DFT results

- Sn₂Zn₂Ni₃ [#12]: DFT-PBEsol calculated bandgap energy 0.0 eV
- TaSi₃C₄ [#156]: DFT-PBE volume per atom 12 Å3/atom
- GaMnNi₂ [#139], (100) face, d_slab = 7.6 Å: DFT-PBE average nearest-neighbor distance 2.483 Å, slab thickness between the outermost nuclei 5.917 Å, minimum interatomic distance 2.407 Å
- TaAgS₃ [#63]: DFT-PBE electronic density of states near the Fermi level (within about 0.4 eV) 0.060 states/eV per atom
- Sc₂Ge₂Te₅ [#164], neutral scandium vacancy (V(Sc)), vs. pure elements, 36 atoms/cell: MACE-MPA-0 (machine-learned potential) (remark: doubtful: it includes the strain energy of another functional's geometry) E_form 3.6 eV
- HfSe₂ [#164], phosphorus substitutional on selenium (P(Se)), doped with 5.56% phosphorus and biaxially strained by -1% in the (0001) plane: SCAN calculated largest energy gap near the Fermi level 0.408 eV, calculated energy separation between the highest filled and lowest empty states 0.000 eV; vs expt.: undoped HfSe2 (1T octahedral layered, P-3m1): band gap = 1.13 eV
- WGe [#198], (001) face, d_slab = 10.0 Å: DFT-r2SCAN E_vac − E_F 4.4 eV
- TiSi [#65], (010) face, d_slab = 8.2 Å: WC electronic density of states near the Fermi level (within about 0.2 eV) 0.878 states/eV per atom